First-principles data

With DFT-PBEsol, we obtain for Au1 Sb2 Sn2 (Aea2) ((001) plane strained biaxially by +1%) (remark: doubtful) an electronic density of states near the Fermi level (within about 0.2 eV) of 0.484 states/eV per atom and a strain energy of 1.072 meV atom⁻¹. Calculations on Cu6 Ta1 Ti1 (Pmm2) (+2.4% shear deformation between [100] and [001]) with DFT-r2SCAN yield an electronic density of states near the Fermi level (within about 0.2 eV) of 0.451 states/eV per atom, a strain energy of 1.055 meV atom⁻¹ and a shearing stress (τ) of 1.068 GPa. Calculations on Ir1 Ni1 Pt2 Si4 (Pm) with DFT-PBEsol yield an electronic density of states near the Fermi level (within about 0.2 eV) of 0.249 states/eV per atom. Calculations on Ga3PBiSb (Imm2) with RPBE (remark: doubtful) yield an electronic density of states near the Fermi level (within about 0.2 eV) of 0.039 states/eV per atom. With PBE+D3(BJ), we obtain for Re1 S3 Se1 Ta1 (P3m1) an electronic density of states near the Fermi level (within about 0.2 eV) of 0.731 states/eV per atom. Calculations on C2 Pd1 Sc1 (P4/nmm) with DFT-r2SCAN yield an electronic density of states near the Fermi level (within about 0.2 eV) of 0.367 states/eV per atom. Calculations on Au1 Be1 (Pm-3m) with DFT-PBEsol yield an electronic density of states near the Fermi level (within about 0.2 eV) of 0.233 states/eV per atom, an average vF of 13.29 10⁵ m/s, a G_VRH of 53.68 GPa, an aggregate Young's modulus Y (VRH) of 145.5 GPa and a ΔE relative to P213 of 24.39 meV atom⁻¹. Calculations on Si4 Ta1 Ti2 Zr1 (Pmm2) (external pressure of 12 GPa) with revTPSS yield an electronic density of states near the Fermi level (within about 0.2 eV) of 0.486 states/eV per atom. With DFT-PBE, we obtain for Ge5 Sn1 (P3m1) an electronic density of states near the Fermi level (within about 0.2 eV) of 0.063 states/eV per atom. With r²SCAN+rVV10, we obtain for Al1 Cu7 (R-3m) an electronic density of states near the Fermi level (within about 0.2 eV) of 0.287 states/eV per atom. Calculations on Mo (Im-3m) with LDA+SOC yield an electronic density of states near the Fermi level (within about 0.2 eV) of 0.642 states/eV per atom, an average vF of 7.682 10⁵ m/s, a direction-averaged ωp of 8.424 eV and a direction-averaged ρλ of 6.176 10⁻¹⁶ Ω m². Experimentally, it has a plasma energy of 7.2 eV (295 K, Drude fit). Experimentally, Mo (Im-3m) has a product of resistivity and mean free path of 6.2 10⁻¹⁶ Ω m² (film, 295 K, by Fuchs' model, Fuchs-Sondheimer fit of resistivity against thickness). With DFT-PBE, we obtain for Ni6GaBi (Pmm2) an electronic density of states near the Fermi level (within about 0.2 eV) of 0.798 states/eV per atom. Calculations on Co1 In1 O3 (P4mm) (external pressure of 6 GPa) with AM05 (remark: doubtful) yield an electronic density of states near the Fermi level (within about 0.2 eV) of 0.389 states/eV per atom. Calculations on Hg2STe (R3m) with BLYP yield an electronic density of states near the Fermi level (within about 0.2 eV) of 0.082 states/eV per atom. Calculations on a sheet of Hf1 Se2 Sn1 Te2 with rev-vdW-DF2 yield an electronic density of states near the Fermi level (within about 0.2 eV) of 0.289 states/eV per atom. Calculations on La1 P2 Pd2 (I4/mmm) with DFT-r2SCAN yield an electronic density of states near the Fermi level (within about 0.2 eV) of 0.288 states/eV per atom. Calculations on α-Sn (uniaxial strain ε = +0.8% along [001]) with DFT-PBE yield an electronic density of states near the Fermi level (within about 0.2 eV) of 0.088 states/eV per atom, a strain energy of 0.244 meV atom⁻¹ and a stress along the uniaxial loading direction (positive for tension) of 0.279 GPa. With DFT-PBEsol, we obtain for La1 Si2 Ti1 (Pmn21) ((001) plane strained biaxially by -0.5%) an electronic density of states near the Fermi level (within about 0.2 eV) of 0.657 states/eV per atom, a strain energy of 0.688 meV atom⁻¹ and an average in-plane stress (σxx + σyy)/2 (tensile > 0) of -1.148 GPa. Calculations on V3Mn3Sn2 (P-6m2) (+1.6% biaxial strain in the (0001) plane) with revPBE yield an electronic density of states near the Fermi level (within about 0.2 eV) of 0.823 states/eV per atom, a spin polarization around the Fermi energy of 21.64 % and a highest spin moment of any atom of 1.348 Bohr magnetons. With DFT-PBEsol, we obtain for Co3 Cr1 Si4 (R3) an electronic density of states near the Fermi level (within about 0.2 eV) of 0.874 states/eV per atom, a spin polarization around the Fermi energy of -7.59 % and a highest spin moment of any atom of 0.183 Bohr magnetons. With revPBE, we obtain for Al1 Ni1 Ru2 (Fm-3m) an electronic density of states near the Fermi level (within about 0.2 eV) of 1.127 states/eV per atom and an average vF of 2.730 10⁵ m/s. With MS2, we obtain for rock-salt TaC an electronic density of states near the Fermi level (within about 0.2 eV) of 0.306 states/eV per atom and an average vF of 9.821 10⁵ m/s. Calculations on TiCo2Al (P4/mmm) with DFT-PBE yield an electronic density of states near the Fermi level (within about 0.2 eV) of 0.559 states/eV per atom, an average vF of 2.986 10⁵ m/s, a spin polarization around the Fermi energy of 34.32 % and a highest spin moment of any atom of 0.489 Bohr magnetons. Experimentally, TiCo2Al (Fm-3m) has an ordered moment of 0.35 μB (for Co). With rSCAN, we obtain for Al1 Bi2 Fe1 O6 (C2/m) (external pressure of 8 GPa) (remark: doubtful: the result may owe much to the strain of another method's geometry) an electronic density of states near the Fermi level (within about 0.2 eV) of 0.213 states/eV per atom, a spin polarization around the Fermi energy of -39.39 % and a highest spin moment of any atom of 3.562 Bohr magnetons. Calculations on PdPtGeSi (Pmn21) (on the lattice of PdNiGeSi) with DFT-PBEsol yield an electronic density of states near the Fermi level (within about 0.2 eV) of 0.236 states/eV per atom. With DFT-PBEsol, we obtain for Ga2 Mn3 N2 V3 (P-4m2) an electronic density of states near the Fermi level (within about 0.2 eV) of 0.854 states/eV per atom, a spin polarization around the Fermi energy of -3.84 % and a highest spin moment of any atom of 2.112 Bohr magnetons. With rev-vdW-DF2, we obtain for Bi1 O3 Ru1 (P4mm) (external pressure of 20 GPa) an electronic density of states near the Fermi level (within about 0.2 eV) of 0.568 states/eV per atom. With DFT (LDA), we obtain for L21 Ru2FeSn ((001) plane strained biaxially by -2.4%) an electronic density of states near the Fermi level (within about 0.2 eV) of 0.925 states/eV per atom, an average vF of 2.797 10⁵ m/s, a spin polarization around the Fermi energy of 27.31 % and a highest spin moment of any atom of 2.885 Bohr magnetons. In experiments on unstrained Ru2FeSn (Fm-3m), the ordered moment is 3.16 μB (for Fe, 15 K, neutron powder diffraction). With vdW-DF-C09, we obtain for CdI2-type PtSe2 ((0001) in-plane biaxial strain of +2.4%, no out-of-plane cell relaxation) an electronic density of states near the Fermi level (within about 0.2 eV) of 0.246 states/eV per atom, a strain energy of 16.25 meV atom⁻¹ and an average in-plane stress (σxx + σyy)/2 (tensile > 0) of 5.015 GPa. With DFT (LDA), we obtain for Mn1 O4 Ti1 (Cmmm) (remark: not the ground state; doubtful) an electronic density of states near the Fermi level (within about 0.2 eV) of 0.076 states/eV per atom and a spin polarization around the Fermi energy of 41.58 %. Calculations on ordered Hg0.5Zn0.5Al3 (P4/mmm) ((110) in-plane biaxial strain of +2.4%, no out-of-plane cell relaxation) with DFT-PBEsol yield an electronic density of states near the Fermi level (within about 0.2 eV) of 0.389 states/eV per atom and an average in-plane stress (σxx + σyy)/2 (tensile > 0) of 3.609 GPa. With DFT-PBEsol, we obtain for Fe5Ni (C2/m) (+1.2% uniaxial strain along [010]) an electronic density of states near the Fermi level (within about 0.2 eV) of 1.056 states/eV per atom, a spin polarization around the Fermi energy of -33.63 %, a highest spin moment of any atom of 2.484 Bohr magnetons, a strain energy of 0.222 meV atom⁻¹ and a stress along the uniaxial loading direction (positive for tension) of 0.814 GPa.